| compound | space group | functional | formation energy [eV per atom] | observed |
|---|---|---|---|---|
| PtMgNaH6 | F-43m, No. 216 | r2SCAN | -0.24 | - |
| Li2CrO3 | Cm | r2SCAN+U | -2.11 | - |
| BaTeO3 | P2_1/m, No. 11 | r2SCAN | -2.12 | - |
| monoclinic Li2CO3 | - | r2SCAN | -2.02 | formation enthalpy = -1200 kJ/mol, or -2.1 eV/atom (thermochemical compilation) |